DFT results

When Ge (I4/mmm) is calculated with r²SCAN, the ρ is 6.454 g/cm3, the average nearest-neighbor distance ⟨d$_{NN}$⟩ is 2.907 angstrom, the a-axis lattice constant is 3.499 angstrom, the cell parameter along the c axis is 3.052 angstrom and the average of the 10 shortest interatomic distances from the Ge site is 2.936 angstrom. When Ge (diamond cubic, Fd-3m) is measured, the density is 5.35 g/cm³ (given as specific gravity).
When CuYSn (P63mc) is calculated with r²SCAN, the ρ is 6.978 g/cm3, the average nearest-neighbor distance ⟨d$_{NN}$⟩ is 2.764 angstrom, the a-axis lattice constant is 4.512 angstrom, the cell parameter along the c axis is 7.320 angstrom and the average of the 14 shortest interatomic distances from the Y site is 3.265 angstrom. In the lab, it shows a = 4.513, c = 7.274 Å (powder and single-crystal XRD).
When Al$_2$Cu$_2$NbPd$_2$Ti (P$\bar{4}$m2) is calculated with r²SCAN, the ρ is 7.631 g/cm3, the average nearest-neighbor distance ⟨d$_{NN}$⟩ is 2.647 angstrom, the a-axis lattice constant is 4.291 angstrom and the average of the 14 shortest interatomic distances from the Nb site is 2.860 angstrom.
When CMo$_2$Nb (Cmcm) is calculated with r²SCAN, the ρ is 9.276 g/cm3, the average nearest-neighbor distance ⟨d$_{NN}$⟩ is 2.295 angstrom, the a-axis lattice constant is 3.128 angstrom, the cell length b is 9.281 angstrom, the cell parameter along the c axis is 7.322 angstrom and the average of the 5 shortest interatomic distances from the Mo site is 2.435 angstrom.
When Cu$_2$S$_3$SeSiSr (P1) is calculated with GGA-PBEsol, the ρ is 4.240 g/cm3, the average nearest-neighbor distance ⟨d$_{NN}$⟩ is 2.299 angstrom, the a-axis lattice constant is 5.849 angstrom, the cell length b is 5.954 angstrom, the cell parameter along the c axis is 6.135 angstrom and the average of the 5 shortest interatomic distances from the Cu site is 2.465 angstrom.
We ran r²SCAN on Sc3P2Se (Immm) and found that its ρ is 3.961 g/cm3, its average nearest-neighbor distance ⟨d$_{NN}$⟩ is 2.629 angstrom, its a-axis lattice constant is 3.780 angstrom, its cell length b is 5.361 angstrom, its cell parameter along the c axis is 11.41 angstrom and its average of the 6 shortest interatomic distances from the P site is 2.651 angstrom.
When Lu$_2$O$_3$ (R$\bar{3}$) is calculated with r²SCAN, the ρ is 9.175 g/cm3, the average nearest-neighbor distance ⟨d$_{NN}$⟩ is 2.175 angstrom, the a-axis lattice constant is 5.686 angstrom, the cell parameter along the c axis is 15.44 angstrom and the average of the 6 shortest interatomic distances from the Lu site is 2.243 angstrom. In the lab, Lu2O3 (cubic, Ia-3) shows a density of 9.41 g/cm³ (298 K).
When Mg2TeS (Cm) is calculated with rVV10, the ρ is 3.109 g/cm3, the average nearest-neighbor distance ⟨d$_{NN}$⟩ is 2.554 angstrom, the mean nearest-neighbour (NN) distance of tellurium for a coordination number of 4 is 2.837 angstrom and the mean nearest-neighbour (NN) distance of sulfur for a coordination number of 4 is 2.532 angstrom.
We ran r²SCAN on Ca4LaY3Zn4 (Cm) and found that its ρ is 3.969 g/cm3, its average nearest-neighbor distance ⟨d$_{NN}$⟩ is 3.075 angstrom, its a-axis lattice constant is 10.26 angstrom, its cell length b is 10.26 angstrom, its cell parameter along the c axis is 7.063 angstrom and its ∠(a, c) of the conventional cell is 111.3 degrees.
We ran r²SCAN on AlGaO$_3$ (R3c) and found that its ρ is 5.316 g/cm3, its average nearest-neighbor distance ⟨d$_{NN}$⟩ is 1.879 angstrom, its a-axis lattice constant is 4.873 angstrom, its cell parameter along the c axis is 13.19 angstrom and its average of the 6 shortest interatomic distances from the Ga site is 1.996 angstrom.
We ran GGA-PBEsol on PbO2 (Fm-3m) and found that its ρ is 10.50 g/cm3, its average nearest-neighbor distance ⟨d$_{NN}$⟩ is 2.307 angstrom, its a-axis lattice constant is 5.328 angstrom and its shortest Pb–X distance (X any atom) is 2.307 angstrom. When it is measured, a = 5.349 Å (fluorite). When PbO2 (phase not stated) is measured, the density is 9375 kg/m³ (tetragonal).
We ran r²SCAN on CCaInY$_2$ (P4/mmm) and found that its ρ is 4.689 g/cm3, its average nearest-neighbor distance ⟨d$_{NN}$⟩ is 2.675 angstrom, its a-axis lattice constant is 4.914 angstrom, its cell parameter along the c axis is 5.056 angstrom and its average of the 6 shortest interatomic distances from the C site is 2.481 angstrom.